First-principles data

| compound | symmetry | system | theory | remark | result | lab value |
|---|---|---|---|---|---|---|
| ordered Al$_{0.5}$In$_{0.5}$P$_{0.5}$As$_{0.5}$ | Pm, #6 | - | HSE06 | doubtful: it includes the strain energy of another functional's geometry | energy of mixing from In2PAs and Al2PAs in the R3m structure 9.928 meV/atom | - |
| CoCuSi$_{2}$ | Pmc2$_{1}$, #26 | - | LDA | - | density of states within about 0.4 eV of the Fermi level 0.315 states/eV per atom | - |
| zinc-blende boron phosphide | - | - | PBEsol | - | energy of formation -0.44 eV/atom | formation enthalpy -115 kJ/mol (give or take 0.024, from β-rhombohedral boron and white phosphorus, at 298 K, by fluorine combustion calorimetry) |
| Sn$_{3}$PtSe$_{7}$S | Cm, #8 | - | PBE | doubtful: it includes the strain energy of another functional's geometry | energy of formation -0.35 eV/atom | - |
| BaSrHf2O6 | P4/mmm | - | SevenNet-0 (machine-learned potential) | - | volume 14.5 Å³/atom | - |
| In2Ga3AlAs3P3 | P1 | - | LDA | - | mean electron mass 0.06 m_e | - |
| Te$_{5}$Se(100) slab | C2, #5 | 17.5 Å film | PW91 | - | ionization energy 5.05 eV | - |
| Ba$_{2}$TiNbO$_{6}$ | P4/mmm, #123 | - | PBEsol | - | lattice constant a 4.038 Å; lattice constant c 8.066 Å | - |
| ordered Cs$_{2}$Sb$_{1.5}$As$_{1.5}$ | Cm, #8 | - | PBE | - | hole mass (harmonic mean over directions) 0.507 m_e | - |
| Mg$_{6}$S$_{3}$Te$_{2}$Se(10$\bar{1}$0) slab | P31m, #157 | 6.4 Å film | PBEsol+D3(BJ) | - | electron affinity 3.29 eV | - |
| LaTh2Ir3Cd3 | Amm2 | - | PET-OMat-S (machine-learned potential) | - | bulk modulus 108 GPa | - |
| CdCuGeO4 | Pmc21 | - | MACE-MPA-0 (machine-learned potential) | - | elastic Debye temperature 357.9 K | - |
| ordered Hf$_{0.5}$Zr$_{0.5}$SnO$_{4}$ | P222, #16 | - | PBE | - | volume 11.5 Å³/atom | - |
| ordered In$_{0.5}$Ga$_{0.5}$P$_{0.25}$Sb$_{0.75}$ | Cm, #8 | - | PET-MAD-S 1.6+D3(BJ) (machine-learned potential) | - | volume 29.0 Å³/atom | - |
| NiSi2 | Fm-3m | (110) surface, 17.3 Å film | revPBE | - | density of states within about 0.2 eV of the Fermi level 0.297 states/eV per atom | - |
| BiSb$_{3}$Te$_{6}$ | - | sheet | PBEsol | - | energy of formation -0.11 eV/atom | - |
| ordered Mg$_{0.25}$Zn$_{0.75}$S$_{0.5}$Se$_{0.5}$(11$\bar{2}$0) slab | P3m1, #156 | 10.0 Å film | PBEsol+D3(BJ) | - | computed band gap 2.35 eV | - |
| magnesium oxide (MgO) | Fm$\bar{3}$m, #225 | (001) face, 12.7 Å film | PET-OMAD-S (machine-learned potential) | - | surface energy 0.97 J/m2 | surface energy 1.2 J/m² (rock-salt, (001) face) |
| Hf$_{3}$VN$_{4}$ | Cmmm, #65 | - | PBE | - | net moment 0.15 μB/atom | - |
| Si$_{4}$C$_{3}$Ge | P$\bar{4}$m2, #115 | neutral vacant Si site (next to 4 C), 32-atom cell, from the pure elements | r2SCAN | doubtful | defect formation energy 3.95 eV | - |
| PtNiGeSi | Pmn21 | - | PBEsol | - | lattice constant a 3.499 Å; lattice constant b 5.506 Å; lattice constant c 5.851 Å; density 10.44 g/cm³; mean distance to the nearest neighbour 2.399 Å; shortest distance between two atoms 2.373 Å | - |
| CaBe$_{2}$P$_{2}$ | C2/m, #12 | - | PBE | - | volume 16.0 Å³/atom | - |
| TiMoP$_{2}$ | Imm2, #44 | - | PBE | without LO-TO splitting | top optical phonon 405 cm-1 | - |
| MgP$_{2}$SnS$_{6}$ | C2, #5 | sheet, 2 layers | HSE06@PBE | - | computed smallest direct gap 3.013 eV | - |